Computed values

tetradymite-type Sb2SeTe2 | PET-OMAD-S+D3(BJ) (machine-learned potential) | atomic volume: 28 A^3/atom; vs experimental value: volume 30.32 Å³/atom (302 K, diffraction)
Zn3STe2 (C222), (001)-plane biaxial strain: +2.4%, cell clamped out of plane | DFT (PBE) | harmonic mean of the directional hole effective masses: 0.212 m_0 | ΔE vs. the undeformed cell: 9.933 meV/atom | avg. in-plane stress (+ = tension): 2.336 GPa
MgV2O6 (C2/m) | vdW-DF | atomic volume: 14 A^3/atom; vs experimental value: volume 11.28 Å³/atom (diffraction)
Mn2CoNi (P4/mmm) | DFT (PBE) | atomic volume: 12 A^3/atom